Computed values

Zn4MgS4Te (I-4m2, no. 119), same cell size and shape as MgCd4S4Te; TASK; m_h* (harmonic average over directions): 0.610 m0
KP3O8 (C2/m, no. 12); LDA; m_h* (harmonic average over directions): 1.868 m0
C2P2Te3 (Pnma, no. 62); r2SCAN; m_h* (harmonic average over directions): 1.199 m0
tetragonal BiOBr (P4/nmm, no. 129); rev-vdW-DF2; m_h* (harmonic average over directions): 1.065 m0; 50th-percentile optical transition energy: 5.130 eV
Ti2YLiO6 (R3, no. 146), +1% axial strain in the [11-20] direction; r2SCAN (remark: doubtful); m_h* (harmonic average over directions): 6.285 m0
BeAs2 (C2/c, no. 15), +1.6% biaxial strain parallel to (001); LAK; m_h* (harmonic average over directions): 0.220 m0
TaK2SBr5 (I4mm, no. 107); HSE06 (remark: doubtful); m_h* (harmonic average over directions): 1.277 m0
Pb4CdTe5 (C2/m); r2SCAN; m_h* (harmonic average over directions): 0.170 m0
Sn3ZrSSe7 (P3m1, no. 156); rVV10 (remark: doubtful: the gap is so narrow that the bands may be inverted); m_h* (harmonic average over directions): 0.538 m0
Li2Ta2SeTe3 (P3m1); MN15-L (remark: doubtful); m_h* (harmonic average over directions): 0.421 m0
C10H10Ru (Pnma), +3% shear strain between [100] and [001]; LAK (remark: doubtful); m_h* (harmonic average over directions): 5.361 m0
Na2H4InO4Cl (P4/nmm, no. 129); HSE06 (remark: doubtful); m_h* (harmonic average over directions): 1.899 m0
RbLi3Ta4O12 (Im-3); r2SCAN (remark: doubtful); m_h* (harmonic average over directions): 2.614 m0
TiPbZnMgO6 (R3, no. 146); LDA; m_h* (harmonic average over directions): 2.028 m0
Cd3MgS3Se (Fmmm, no. 69); SCAN+rVV10 (remark: doubtful); m_h* (harmonic average over directions): 0.620 m0
tetragonal PbCsBr3, -2% axial strain in the [001] direction; r2SCAN; m_h* (harmonic average over directions): 0.221 m0; ΔE vs. the undeformed cell: 2.349 meV atom⁻¹; stress along the uniaxial loading direction (positive for tension): -0.912 GPa; vs lab value: unstrained PbCsBr3 (Pnma): hole mass 0.26 m_e (angle-resolved photoelectron spectroscopy)
InCdLiSe3 (Cm, no. 8); PBEsol+D3(BJ) (remark: doubtful); m_h* (harmonic average over directions): 0.394 m0
GeSi13 (Cm, no. 8), at 1.5 GPa; LDA; m_h* (harmonic average over directions): 0.219 m0
Lu2Ca2O5 (P4/mmm, no. 123); r2SCAN (remark: doubtful); m_h* (harmonic average over directions): 1.847 m0
LuLa2Mg3N3O3 (C2/m, no. 12); HLE17 (remark: doubtful); m_h* (harmonic average over directions): 1.248 m0
K2Se5 (C2/m, no. 12), at 2 GPa; PBEsol (remark: doubtful: the gap is so narrow that the bands may be inverted); m_h* (harmonic average over directions): 0.340 m0
Al7Sb5As2 (R3m, no. 160), +1% biaxial strain parallel to (0001); r2SCAN; m_h* (harmonic average over directions): 0.252 m0; ΔE vs. the undeformed cell: 2.223 meV atom⁻¹; ⟨σ_∥⟩ (tension positive): 1.274 GPa
ordered Hg0.5Zn0.5O (R-3m, no. 166); PBEsol (remark: doubtful); m_h* (harmonic average over directions): 1.237 m0
C4H6N4O3Se2 (P-1), -1.6% biaxial strain in the (100) plane; HISS (remark: doubtful); m_h* (harmonic average over directions): 5.003 m0